{"compound": "β′-TaRu", "system": "relaxed from Cmmm", "method": "rev-vdW-DF2", "remark": "doubtful: it includes the strain energy of another functional's geometry", "heat of formation [eV/atom]": -0.3}
{"compound": "NiW2", "space_group": "Fm-3m", "method": "SevenNet-l3i5 (machine-learned potential)", "heat of formation [eV/atom]": 0.7}
{"compound": "Ga3NPAs", "space_group": "Imm2", "method": "r2SCAN", "heat of formation [eV/atom]": -0.3}
{"compound": "AlB3As4", "space_group": "Imm2", "method": "r²SCAN+D3(BJ)", "remark": "doubtful: it includes the strain energy of another functional's geometry", "heat of formation [eV/atom]": 0.4}
{"compound": "Co3ZnFe8O16", "space_group": "P-4m2", "method": "PBE+U", "heat of formation [eV/atom]": -1.7}
{"compound": "Ta3VN4O4", "space_group": "Cm", "method": "PBEsol", "heat of formation [eV/atom]": -1.9}
{"compound": "Y3Sc4InN8", "space_group": "Pm", "method": "LAK", "remark": "doubtful: it includes the strain energy of another functional's geometry", "heat of formation [eV/atom]": -1.7}
{"compound": "PdSn4", "space_group": "Ccce", "method": "PET-OMat-S (machine-learned potential)", "heat of formation [eV/atom]": -0.2, "experiment": "formation enthalpy = -135 kJ/mol"}
{"compound": "SiGe", "space_group": "P6_3/mmc", "method": "PBE", "heat of formation [eV/atom]": 0.4}
{"compound": "HfZr2O6", "space_group": "I4/mmm", "method": "MACE-MPA-0 (machine-learned potential)", "heat of formation [eV/atom]": -3.5}
{"compound": "SnCdS2", "space_group": "P-6m2", "method": "r2SCAN", "remark": "doubtful: it includes the strain energy of another functional's geometry", "heat of formation [eV/atom]": -0.4}
{"compound": "Cu2InGaS4", "space_group": "I-4", "method": "PBE+D3(BJ)", "heat of formation [eV/atom]": -0.6}
{"compound": "Sn5C3", "space_group": "P-43m", "method": "PET-OMat-S (machine-learned potential)", "heat of formation [eV/atom]": 0.9}
{"compound": "MnPtSn", "space_group": "P4_2/mmc", "method": "rev-vdW-DF2", "heat of formation [eV/atom]": -0.2}
{"compound": "LiCo6Bi4", "space_group": "P-6m2", "method": "WC", "remark": "doubtful: it includes the strain energy of another functional's geometry", "heat of formation [eV/atom]": 0.3}
{"compound": "Zn6SSe5", "space_group": "P3m1", "method": "PBE", "heat of formation [eV/atom]": -0.7}